With GGA-PBEsol, we obtain for orthorhombic ordered MoSi0.5Ge0.5 (Pmmm, no. 47) a formation energy of 0.03 eV per atom.
With MS-PBEl, we obtain for tetragonal NiSrSi (P4/nmm, no. 129) a density of states within about 0.2 eV of the Fermi level of 0.606 states/eV per atom.
With r²SCAN, we obtain for In7P6Sb (R3m) (+3% shear strain between [1-100] and [11-20]) (remark: without LO-TO splitting) a highest zone-center phonon of 329 cm⁻¹.
With r2SCAN+rVV10, we obtain for Hf2GeS4Se2 (Cm) (-1.5% uniaxial strain along [010], other dimensions held) an energy relative to the unstrained cell of 2.393 meV/atom and a uniaxial stress, positive in tension of -2.215 GPa.
Calculations on rhombohedral NiPdO2 (R-3m, no. 166) with GGA-PBEsol yield a density of states within about 0.2 eV of the Fermi level of 0.642 states/eV per atom and a mean Fermi velocity of 2.989 10⁵ m/s.
With MACE-MPA-0 (machine-learned potential), we obtain for monoclinic AlGa2AuSb4 (C2/m, no. 12) a lowest optical phonon at the zone centre (negative if imaginary) of 42.86 cm⁻¹.
Calculations on tetragonal SnCdSb2 (I-42d, no. 122) with SG4 (remark: without LO-TO splitting) yield a highest zone-center phonon of 179 cm⁻¹.
With r2SCAN+D3(BJ)-ATM, we obtain for orthorhombic SnRb2BrI3 (Immm, no. 71) a hole mass (harmonic mean over directions) of 0.121 m_e.
With r²SCAN, we obtain for L11 CuPt (R-3m, no. 166) a resistivity from phonons at 300 K (in the basal plane) of 2.874 μΩ cm, a resistivity from phonons at 300 K (along c) of 4.915 μΩ cm, an electron-phonon coupling constant λ of 0.159 and an electrons' mean free path at 300 K of 27.67 nm.
Calculations on orthorhombic CGeSi4 (Imm2, no. 44) with PET-OMAD-S (machine-learned potential) yield an elastic Debye temperature of 553.7 K.
With B1WC, we obtain for tetragonal Bi2O2Se (I4/mmm, no. 139) (-1.5% biaxial strain in the (110) plane) a volume of 17.6 Å³ per atom. In the lab, unstrained Bi2O2Se (I4/mmm) shows a volume of 18.49 Å³/atom (diffraction).
With r²SCAN, we obtain for orthorhombic SnNb4Zr4Ge3 (Amm2, no. 38) a volume of 19.3 Å³ per atom.
With r2SCAN+D3(BJ)-ATM, we obtain for monoclinic CaSr2BaSe2S2 (P2/m, no. 10) (remark: doubtful) an electron effective mass of 0.41 electron masses.
Calculations on triclinic AlInLi2SeS3 (P1, no. 1) with HSE yield a lowest optical phonon at the zone centre (negative if imaginary) of 91.03 cm⁻¹.
With MACE-MPA-0+D3(BJ) (machine-learned potential), we obtain for tetragonal ZnCdMg2O4 (P4mm, no. 99) a volume of 10.7 Å³ per atom.
Calculations on Mg3RhGa2 (Immm) (-1% uniaxial strain along [100]) with r²SCAN yield a lattice constant a of 3.235 Å, a lattice constant b of 4.380 Å, a lattice constant c of 15.11 Å, a density of 4.891 g/cm³, a mean distance to the nearest neighbour of 2.646 Å and a shortest distance from Rh to its first shell of neighbours of 2.523 Å.